formula  symmetry  case  expt.  functional  remark  result
TiCoCu2  #99  +1.5% equibiaxial strain in (001), other strain components zero  -  r²SCAN  -  density of states at the Fermi energy 0.469 states/eV per atom; avg. Fermi velocity v_F 3.450 10⁵ m/s
K5AgS3  #189  +3% isotropic strain within the (0001) plane  -  MACE-MPA-0 (machine-learned potential)  -  V/N 35.0 Å3/atom
ordered Mg0.25Zn0.75Te  #38  -  Mg0.25Zn0.75Te (alloy, F-43m): band gap 2.4 eV (UV-vis-NIR transmittance)  HSE06  -  calculated band gap E_g 2.15 eV
WMoS3Se  -  sheet  -  LDA  doubtful  E_vac − E_VBM 6.13 eV
ordered Mn3Sn0.5Ge0.5  #123  -  -  SevenNet-l3i5 (machine-learned potential)  not the ground state  modulus of rigidity (Hill average) 59.38 GPa; aggregate Young's modulus Y (VRH) 149.2 GPa; stiffness matrix element C11 188.6 GPa; stiffness matrix element C12 35.45 GPa; stiffness matrix element C13 78.94 GPa; stiffness matrix element C33 156.3 GPa
FeCo5Pt6  Cmmm  -1.5% biaxial strain in the (001) plane  -  PBE  -  total magnetic moment per atom 1.21 Bohr magnetons per atom
TiSn3Se8  #12  -  -  PBE+D3(BJ)  -  formation energy -0.52 eV atom⁻¹
K3LaI6  #225  in the K3LaBr6 lattice  -  vdW-DF-cx  doubtful  hole effective mass (harmonic mean over directions) 0.972 mₑ
ordered GaP0.5As0.5  #156  -  GaP0.5As0.5 (alloy, F-43m): smallest direct gap 2.04 eV (polycrystal, 1e+17 carriers per cm³, 300 K, electroreflectance)  LDA  -  calculated minimum direct band gap 0.745 eV
Ge3Hf3N8  #174  +2% isotropic strain within the (0001) plane  -  PBEsol  -  ΔE vs. the undeformed cell 9.276 meV per atom; average in-plane stress (tensile positive) 5.279 GPa
Ti5C2N3  #166  -1% isotropic strain within the (0001) plane  -  MACE-MPA-0 (machine-learned potential)  -  ΔE vs. the undeformed cell 3.716 meV per atom; average in-plane stress (tensile positive) -6.178 GPa
ordered Hf0.25Ti0.75Si  #31  -  -  r²SCAN  doubtful: the average over energy may be far from the value at the Fermi level itself, and can even change the other way  DOS near E_F (about ±0.4 eV) 0.318 states/eV per atom
Ta3Hf3C2N  #143  -  -  LDA  doubtful: it includes the strain energy of another functional's geometry  formation energy -0.91 eV atom⁻¹
VFeGe  P-62m  -  -  PBEsol  -  total magnetic moment per atom 0.52 Bohr magnetons per atom
RuSbBr6  #162  -  -  LDA  doubtful: it includes the strain energy of another functional's geometry  formation energy -0.70 eV atom⁻¹
MgF2  #166  -  MgF2 (P42/mnm): volume 10.88 Å³/atom (diffraction)  PBE+D3(BJ)  -  V/N 11.4 Å3/atom